First-principles data

formula  symmetry  case  experimental value  method  remark  result
Na₂PdP₂O₇  C2/c  -  volume = 12.96 Å³/atom (diffraction)  r2SCAN+rVV10  -  volume 12.5 Å³/atom
Ag₂CdSiTe₃Se  Cm  -  -  DD-r2SCANH with spin-orbit coupling  -  calculated band gap 1.13 eV
wurtzite gallium(III) antimonide  P6₃mc  -  -  r2SCAN+rVV10  -  net moment 0.00 μB/atom
ordered GaSb₀.₅As₀.₅  I4̄2d  -  -  RPBE  relaxed again to a volume 9% larger than its try's  adsorption energy of C by RPBE 4.07 eV
Eu₂Zn₂As₃ (101̄)  C2/m  -  -  RPBE  -  adsorption energy of N by RPBE 1.36 eV
BiCuS (010)  P1  -  -  DFT (r2SCAN)  -  surface energy 0.27 J/m2
Ca₁₆RhSi₇O₃₂  P1  -  -  DFT (r2SCAN)  -  energy of formation -3.16 eV/atom
CaInCrS₄  Imma  -  -  hybrid DFT (HSE06)  -  calculated least direct gap 2.58 eV; calculated band gap with spin-orbit coupling 2.58 eV
SmAg₄Cd  F4̄3m  -  -  DFT (r2SCAN)  -  volume 20.2 Å³/atom
Na₂Zn₂O₃  P4₃2₁2  -  -  hybrid DFT (HSE06)  -  energy of formation -1.46 eV/atom
V₂BC  Cmcm  -  -  DFT (r2SCAN)  -  energy of formation -0.72 eV/atom
β-distrontium silicate  P2₁/c  -  -  r2SCAN+rVV10  -  bulk modulus 95 GPa
Y4ZrN5  I4/m  neutral N vacancy  -  DFT (r2SCAN)  -  change of the net moment by a vacancy 0.00 μB
Bi₂(SeO₃)₂(SeO₄)  C2/c  As substituting for O (AsO)  -  the study of a defect (r2SCAN, against HSE06's band edges)  -  defect's formation energy in mid-gap, under the growth that favours it 6.21 eV
Y3AlO6  Cmc21  interstitial Mg  -  the study of a defect (r2SCAN, against HSE06's band edges, with one trapped carrier's self-interaction removed)  -  defect's formation energy in mid-gap, under the growth that favours it 1.38 eV; interstitial's formation energy in mid-gap, from its element 0.98 eV
Sr₃(BO₃)₂ (strontium orthoborate)  R3̄c  no spin  -  DFT (r2SCAN)  -  energy of formation -3.10 eV/atom
Ca₅Ga₂As₆  Pbam  -  density = 4.218 g/cm³ (orthorhombic, X-ray density)  hybrid DFT (HSE06)  -  calculated least direct gap 0.70 eV; calculated band gap with spin-orbit coupling 0.69 eV; density 4.20 g/cm³; energy above competing phases -13 meV/atom
Mg₃Al₉O₁₅N (110)  Pm  -  -  DFT (r2SCAN)  -  surface energy 1.67 J/m2
SiSe  P21/c  -  -  G₀W₀@r2SCAN (with r2SCAN's spin-orbit coupling added)  -  calculated least direct gap by G0W0 with spin-orbit coupling 1.58 eV; calculated excess of the least direct gap over the band gap by G0W0 with spin-orbit coupling 0.00 eV
LiMg2Ag2  Cmcm  (131) surface  -  DFT (r2SCAN)  -  work function 3.53 eV
KCuO2  Cmcm  (100) surface  -  DFT (r2SCAN)  -  surface energy 0.30 J/m2
IrAl₁₅Bi₈As₈  C2  -  -  r2SCAN+rVV10  -  energy of formation -0.18 eV/atom
spinel tricobalt tetraoxide (311)  -  -  -  DFT (r2SCAN)  -  surface energy 1.94 J/m2
Ti2Si  I4/mcm  -  -  DFT (r2SCAN)  -  energy of formation -0.71 eV/atom
ZnInAlSe₄  I4̄  -  -  hybrid DFT (HSE06)  -  calculated least direct gap 2.47 eV
TcFe₃Ga₂  Cmmm  -  -  DFT (r2SCAN)  -  largest atomic moment 2.90 μB; magnetisation 0.00 T; size of the spin polarisation at Fermi level 0.00 %; lead of parallel spins over the best other order -7 meV per magnetic atom
LaMgPdSi₂  I4̄m2  -  -  DFT (r2SCAN)  -  volume 19.3 Å³/atom
YMg₅Pd₆  Cmmm  -  -  DFT (r2SCAN)  -  energy of formation -0.73 eV/atom
Sc3C  P-3m1  -  -  r2SCAN+rVV10  the magnetic order is undecided  net moment 0.13 μB/atom
Mo₂Co₃Si (112̄3)  P6₃/mmc  no spin  -  DFT (PBEsol)  -  surface energy 3.22 J/m2
ordered Ga₀.₅Al₀.₅N (120)  Pna2₁  -  -  DFT (r2SCAN)  -  surface energy 2.13 J/m2
HoZn₁₆Hf₇O₃₂  C2/m  -  -  r2SCANh  -  density 6.88 g/cm³; energy above competing phases 99 meV/atom